Within hybrid DFT (HSE06), barium titanium selenide (BaTiSe$_{3}$) (space group P6$_{3}$mc) is found to have a calculated least direct gap of 0.08 eV. When BaTiSe3 (P31c) is measured, the band gap is 0.2 eV (lowest absorption edge in polarised infrared transmission).
Bi$_{2}$Zn$_{3}$Te$_{6}$ (space group P31m) was studied in r2SCAN+D4, where its density equals 6.53 g/cm³ and its energy above competing phases equals 70 meV/atom.
Within DFT (r2SCAN), YAcNb$_{2}$O$_{8}$ (space group I$\bar{4}$) is found to have an electronic permittivity by r2SCAN of 4.23.
Within DFT (r2SCAN), OsSi (space group Pm-3m) is found to have a formation energy of -0.35 eV per atom. In the lab, OsSi (P213) shows a formation enthalpy of -65.2 kJ/mol (298 K).